C28H30O2S2 (P-1, #2), pressure: 2 GPa; DFT-LDA; theoretical minimum vertical band gap: 0.657 eV
TlBiF6 (R-3); PBEsol+SOC; theoretical minimum vertical band gap: 2.092 eV
C14H10 (P21, #4); HSE06+D3(BJ); theoretical minimum vertical band gap: 3.645 eV
PbHfSn2O6 (P4mm, #99); r2SCAN meta-GGA; theoretical minimum vertical band gap: 2.713 eV
SrPbZn2O2S2 (P3m1), +1.2% uniaxial strain along [11-20]; TASK; theoretical minimum vertical band gap: 3.637 eV
PdPt5S12 (C2/m, #12); HSE06+D3(BJ); theoretical minimum vertical band gap: 1.377 eV
BiAgRb2Br6 (Fm-3m, #225), +2% axial strain in the [111] direction; HSE06@PBE; theoretical minimum vertical band gap: 3.234 eV
ZnNaI3 (C2/m, #12); HSE06 hybrid DFT; theoretical minimum vertical band gap: 3.623 eV; median ħω of optical transitions: 7.346 eV
CsSbN2 (Fd-3m), at 2 GPa; r2SCAN meta-GGA; theoretical minimum vertical band gap: 0.735 eV
Ga2AsPO6 (R3m, #160); DD-RSH-CAM; theoretical minimum vertical band gap: 5.449 eV
GeSiO4 (F-43m, #216); GW (G0W0@HSE06); theoretical minimum vertical band gap: 8.550 eV
AgAlTiS4 (C2); HSEsol; theoretical minimum vertical band gap: 2.112 eV
Al2SiO5 (Pnnm), at 4 GPa; HSE06 hybrid DFT; theoretical minimum vertical band gap: 6.938 eV; median ħω of optical transitions: 15.50 eV [lab value: Al2SiO5 (andalusite, Pnnm) at ambient pressure: band gap = 9.2 eV (300 K, normal-incidence specular reflectance)]
AlGaAs2 (P-4m2, #115), under +1.8% shear between [100] and [001]; GW (G0W0@PBE); theoretical minimum vertical band gap: 1.738 eV
In3Al3P4As2 (P3m1); HSE06 hybrid DFT; theoretical minimum vertical band gap: 1.786 eV
Cs2GeCl5Br (I4mm, #107), +1.5% axial strain in the [001] direction; HSE06 hybrid DFT; theoretical minimum vertical band gap: 3.309 eV; hole eff. mass (directional harmonic avg.): 1.768 m0; total energy per atom referenced to zero strain: 0.155 meV/atom; uniaxial normal stress (compression negative): 0.143 GPa
SnPbTeSe (Pmm2, #25), -1.5% axial strain in the [100] direction; HSE06 hybrid DFT; theoretical minimum vertical band gap: 0.262 eV; total energy per atom referenced to zero strain: 1.120 meV/atom; uniaxial normal stress (compression negative): -0.754 GPa
C18H10Cl2O2S2 (P-1, #2); DFT-LDA; theoretical minimum vertical band gap: 1.270 eV [lab value: optical gap = 2.08 eV (295 K, optical spectroscopy)]
PbSrH2O2ClBr (P3m1, #156), +1.6% axial strain in the [11-20] direction; HSE06 hybrid DFT; theoretical minimum vertical band gap: 4.801 eV; hole eff. mass (directional harmonic avg.): 1.754 m0; total energy per atom referenced to zero strain: 0.601 meV/atom; uniaxial normal stress (compression negative): 0.676 GPa
AlInS2 (I-42d, #122); HSE06 hybrid DFT; theoretical minimum vertical band gap: 2.432 eV
In2BaB2O7 (Cmcm, #63); HSE06 hybrid DFT; theoretical minimum vertical band gap: 4.756 eV
elemental chlorine (Cl) (I-43m, #217); rVV10; theoretical minimum vertical band gap: 2.067 eV
C6H16ClN (P31c, #159); CAM-B3LYP; theoretical minimum vertical band gap: 10.39 eV
SnCdK2I6 (R3, #146), -2% equibiaxial strain in (0001); HSE06 hybrid DFT; theoretical minimum vertical band gap: 2.362 eV; hole eff. mass (directional harmonic avg.): 0.701 m0; total energy per atom referenced to zero strain: 2.934 meV/atom; half-trace of the in-plane stress tensor (compression negative): -0.537 GPa
C18Br6 (Fdd2, #43); r²SCAN+D3(BJ); theoretical minimum vertical band gap: 1.717 eV
Ga2AlAs2Sb (P3m1); HSE06 hybrid DFT; theoretical minimum vertical band gap: 0.308 eV; hole eff. mass (directional harmonic avg.): 0.185 m0
AlCuMgTe3 (Cm, #8); B1WC; theoretical minimum vertical band gap: 1.860 eV
Al3GaMg2O8 (R3m, #160), -2.4% equibiaxial strain in (10-10); DD-RSH-CAM; theoretical minimum vertical band gap: 7.878 eV
TlYbF3 (Pm-3m), on the lattice of CsYbF3; r2SCAN meta-GGA (remark: 4f levels left out); theoretical minimum vertical band gap: 4.873 eV
Pt2ZrSe6 (C2/m, #12), biaxially strained by +2.4% in the (001) plane, cell otherwise fixed; HSE06+D3; theoretical minimum vertical band gap: 1.316 eV; hole eff. mass (directional harmonic avg.): 0.512 m0
brownmillerite C2A, pressure: 4 GPa; HSE06 hybrid DFT; theoretical minimum vertical band gap: 5.428 eV
Ca4ZnTe4S (Immm); HSE06 hybrid DFT; theoretical minimum vertical band gap: 2.142 eV